DFT results

- Bi2Ir2O7 pyrochlore: DFT-r2SCAN V/N 12.6 Å³/atom
- Ag3PS4 [No. 121], -1% biaxial strain in the (001) plane: SCAN+rVV10 theoretical lowest direct band-gap energy E_dir 1.729 eV [expt.: unstrained Ag3PS4 (Pmn21): band gap 2.43 eV (powder, diffuse reflectance)]
- InAl3BP5 [Cm]: vdW-DF effective mass of electrons 0.46 mₑ
- Ti3AsO2 [No. 164]: WC DOS within ~0.2 eV of EF 0.817 states/eV per atom
- SnGeBi4Se8, nanosheet, +1% biaxial strain in its plane: r2SCAN+D3(BJ) (remark: doubtful) electron work function 5.82 eV
- TiTaCr2C4 [No. 166]: DFT-r2SCAN (remark: doubtful: a missing or small moment may come from starting with too little spin, or none) ΔEf -0.27 eV/atom
- Zr3CO [No. 148]: DFT-PBEsol ΔEf -1.53 eV/atom
- Fe3In [No. 223], on the lattice of Fe3Cd: DFT (LDA) total magnetic moment per atom 1.76 μB per atom
- PbZrP2O8 [No. 12], on the lattice of BaZrP2O8: DFT-HSE06 theoretical energy band gap 5.62 eV
- arsenopyrite-type RhSb2, +1.2% uniaxial strain along [100]: DFT-PBEsol E(ε) − E(0) 1.339 meV/atom, uniaxial stress (tension positive) 1.793 GPa
- C6Cl2N2S4 [No. 14]: r2SCAN+D4 effective mass of electrons 1.53 mₑ
- C20H12F2N4O4 [No. 15]: rVV10 minimum first-shell coordination distance d_min of N 1.337 Å, longest N–X distance (X = first-shell neighbor) 1.355 Å